r²SCANh gives monoclinic Li6Ag4Mg5Si5S20 (space group Pc) a computed electronic band gap of 4.13 eV. r²SCAN+rVV10 predicts that Y2ZnNiSe5 (space group R3m) has a computed electronic band gap of 0.00 eV. HSE06 hybrid DFT gives rhombohedral Ba2ZnIrO6 (space group R-3m) a computed electronic band gap of 1.90 eV. DFT (PBEsol) predicts that orthorhombic Fe11Ni9Si12 (space group Amm2) has a computed electronic band gap of 0.00 eV. r²SCAN+U predicts that tetragonal Sr8YV3O16 (space group P4/m) has a computed electronic band gap of 0.31 eV. HSE06 hybrid DFT predicts that orthorhombic NaFeGeO4 (space group Pnma) has a computed electronic band gap of 2.87 eV. r2SCAN meta-GGA gives orthorhombic BaTi5GaN2 (space group Pbcm) a computed electronic band gap of 0.00 eV. r2SCAN meta-GGA predicts that BaMnSc2S5 (space group Cmcm) has a computed electronic band gap of 1.23 eV. HSE06 hybrid DFT predicts that tetragonal Cu3Pt2GaIr6S16 (space group I-42m) has a computed electronic band gap of 1.34 eV. HSE06 hybrid DFT predicts that triclinic Bi4Fe2O9 (space group P1) has a computed electronic band gap of 2.90 eV. r2SCAN meta-GGA gives Ca2Sc2O5 (space group C2/m) a computed electronic band gap of 4.08 eV. r2SCAN meta-GGA predicts that Nb3Pd4C3 (space group I4/mmm) has a computed electronic band gap of 0.00 eV. HSE06 hybrid DFT predicts that rhombohedral Fe4AlGeO8 (space group R3) has a computed electronic band gap of 1.49 eV. r2SCAN meta-GGA predicts that orthorhombic Sr2Sc2O5 (space group Pbcm) has a computed electronic band gap of 3.68 eV. HSE06 hybrid DFT predicts that trigonal LiFeAlH6 (space group P31c) has a computed electronic band gap of 3.50 eV. r2SCAN meta-GGA gives trigonal LaVMn2 (space group P3) a computed electronic band gap of 0.00 eV. r2SCAN meta-GGA predicts that orthorhombic Na4Li7Cu3SiTe9 (space group C2221) has a computed electronic band gap of 1.24 eV. r2SCAN meta-GGA gives Ba3Cu2O5 (space group P-1) a computed electronic band gap of 1.30 eV. GW (G0W0@r²SCAN) predicts that monoclinic Sr4Sb2O9 (space group P21/c) has a computed electronic band gap of 4.45 eV. GW (G0W0@HSE06) predicts that triclinic TlCd3O(OH)4F3 (space group P1) has a computed electronic band gap of 3.84 eV. r²SCAN+rVV10 predicts that monoclinic ZnZrTe3 (space group C2/m) (remark: without spin-orbit coupling) has a computed electronic band gap of 0.10 eV. r²SCAN+rVV10 gives tetragonal Mg2SnPBr3 (space group P4/nmm) a computed electronic band gap of 0.00 eV. HSE06 hybrid DFT gives Fr5BiH2 (space group I4/mcm) a computed electronic band gap of 0.66 eV. r²SCAN+rVV10 gives trigonal NaLiBeS2 (space group P3m1) a computed electronic band gap of 3.77 eV. r²SCAN+rVV10 gives trigonal Ru2P2S (space group P-3m1) a computed electronic band gap of 0.00 eV. r2SCAN meta-GGA predicts that triclinic TbMnMo5S8 (space group P1) (remark: 4f levels left out) has a computed electronic band gap of 1.01 eV. r2SCAN meta-GGA predicts that Ti3CrC (space group P2/m) has a computed electronic band gap of 0.00 eV. r²SCAN+rVV10 gives trigonal PdO2 (space group P-3m1) a computed electronic band gap of 1.16 eV. HSE06 hybrid DFT gives cubic Mg3Al2Si3O12 (space group Ia-3d) a computed electronic band gap of 7.06 eV. Experimentally, Mg3Al2Si3O12 (Ia-3d) has a band gap of 8.7 eV (pyrope, 300 K, normal-incidence specular reflectance). HSE06 hybrid DFT predicts that cubic Cs2O (space group Fm-3m) has a computed electronic band gap of 2.82 eV. Measurements on Cs2O (R-3m) find a band gap of 1.65 eV (powder, 4.2 K, optical absorption). r2SCAN meta-GGA gives triclinic Ga2B3 (space group P1) a computed electronic band gap of 0.00 eV. HSE06 hybrid DFT gives Pt2MoO7 (space group C2) a computed electronic band gap of 1.22 eV.